Simulation summary

At the r2SCAN meta-GGA level, MgAl2GeN4 (I-4) shows a calculated smallest direct gap of 3.638 eV.

At the HSE06 hybrid DFT level, SrAgO2 (C2/m) (uniaxially strained by +1.2% along [001]) shows a calculated smallest direct gap of 1.702 eV.

According to DFT-LDA, LiO (P4_2/mnm) (under an applied pressure of 20 GPa) has a calculated smallest direct gap of 3.346 eV. In the lab, LiO (P63/mmc) at ambient pressure shows an optical gap of 3.0 eV (powder, 295 K, UV/Vis diffuse reflectance).

At the HSE06+D3 level, AgNCO (P2_1/m) (uniaxially strained by -1.5% along [100]) shows a calculated smallest direct gap of 4.665 eV.